Task: estimate the HSE06 result for orthorhombic VCrO₄.
Answer: calculated minimum direct band gap 4.13 eV, crystallographic density Dx 4.01 g/cm^3 and energy above the convex hull of competing phases 12 meV atom⁻¹

Q: What does r2SCAN+rVV10 give for Cd₂Tl₃Na₂Te₅ (No. 12)?
A: The cell volume per atom is 32 Å³/atom.

Task: estimate the PBEsol result for Mg₂B (No. 164).
Answer: heat of formation 0.0 eV/atom

Task: estimate the r2SCAN+rVV10 result for NiSbSe (P213).
Answer: G-modulus 56 GPa and Young's modulus (Y) 142 GPa

Q: What does r2SCAN give for Al₂Mn₃B₂ (No. 65)?
A: The ωp,mid/ωp,max (principal values) is 0.86, the total solar absorptance of a smooth, flat surface is 46 %, the visible light transmittance of a film 10 nm thick is 30 %, the Q_LSP (−ε′/ε″) at 532 nm is 0.00, the reflectivity R(λ = 532 nm) is 45 % and the reflectance difference between polarizations at 532 nm is 10 points.

Q: What does HSE06 give for CaSnF4 (P4/mmm)?
A: The calculated minimum direct band gap is 5.10 eV, the calculated E_gap with SO coupling is 4.49 eV, the crystallographic density Dx is 4.29 g/cm^3 and the energy above the convex hull of competing phases is 82 meV atom⁻¹.

Task: estimate the HSE06 result for WLaSrKO₆ (No. 134).
Answer: calculated electronic band gap 4.1 eV

Task: estimate the r2SCAN result for In₂PdSr (No. 63).
Answer: magnetization M 0.0 μB per atom

Task: estimate the r2SCAN, harmonic result for SnIn₂ZnO₆ (No. 146).
Answer: r2SCAN rms vibrational amplitude of In per Cartesian direction at 298 K 0.0665 Å

Task: estimate the Meep, on r2SCAN+U with the gap of HSE06 result for Cu2GaO2(BO3) (P21/c) (gap: HSE06, wavelength: 233, period: 94, width: 28, height: 141).
Answer: WGP extinction ratio at 233 nm 9.7 dB and wire-grid polarizer transmittance at 233 nm 68 %

Task: estimate the r2SCAN+rVV10 result for Bi2(SeO3)2(SeO4) (C2/c).
Answer: cell volume per atom 14 Å³/atom
In experiments on it, the volume is 14.59 Å³/atom (173 K, diffraction).

Q: What does HSE06 give for La₂N₂S (No. 15)?
A: The calculated minimum direct band gap is 1.37 eV.